First-principles data

yttrium scandium indium nitride (YSc2In3N6) in C2/m, (100) facet, 9.8 Å film / PBEsol / ⟨dNN⟩ 2.166 Å / vertical distance between the film's topmost and bottommost nuclei 8.220 Å / shortest nearest-neighbor distance 2.107 Å
Co in Fm-3m / PBEsol / average DOS within approximately ±0.4 eV of the Fermi level 1.146 states/eV per atom / near-EF spin polarization -66.49 % / largest atomic spin magnetic moment 1.710 μB [observed: Co (cubic close-packed (fcc), nanocrystalline, Fm-3m): ordered moment 1.8 μB (film, 21.6 nm, for Co, 300 K, SQUID magnetometry)]
indium gallium sulfide (InGaS3) in R32 / PET-MAD-S 1.6 (machine-learned potential) / cell volume per atom 20.2 Å³ per atom
tetragonal FeTe, neutral antisite Fe on the Te sublattice, 32-atom cell / r2SCAN+rVV10 / average DOS within approximately ±0.4 eV of the Fermi level 0.675 states/eV per atom / near-EF spin polarization -6.86 % / cell spin magnetic moment 44.82 μB / largest atomic spin magnetic moment 3.244 μB
ordered Bi2Se1.5Te1.5 in C2/m / revPBE+D3 (remark: doubtful: it includes the strain energy of another functional's geometry) / formation energy per atom -0.30 eV atom⁻¹
ordered W0.5Mo0.5S1.5Se0.5 in Cm, ultrathin sheet, 2 layers / rev-vdW-DF2 (remark: doubtful) / conduction band minimum below the vacuum level 4.76 eV
Zr2CN (11-20) in R-3m, 8.2 Å film / PBEsol / average DOS within approximately ±0.2 eV of the Fermi level 0.265 states/eV per atom
Ba2CaPbNb4O12 in I4/mmm / revTPSS (remark: doubtful: it includes the strain energy of another functional's geometry) / formation energy per atom -2.52 eV atom⁻¹
Ga3PAs2 (11-20) in P3m1, 3.9 Å film / PBE0@PBE / calculated bandgap energy 3.05 eV
ordered NiGe0.5Si0.5 (010) in P21/m, 3.4 Å film / PBE / E_surf 1.31 J/m²
Fe, (110)-cut slab, about 11 Å thick, with Rh for the outermost Fe / PBEsol (remark: doubtful) / average DOS within approximately ±0.2 eV of the Fermi level 1.493 states/eV per atom / near-EF spin polarization 1.30 % / largest atomic spin magnetic moment 1.612 μB
ordered Hf0.4Zr0.6O2 in I4/mmm, N substitutional on O (site 3 of 3), 10% N / PBE / a 3.599 Å / c-axis length 26.08 Å / average of the 4 shortest interatomic distances from the doping site 2.258 Å / ΔV_atom/V_atom 1.856 %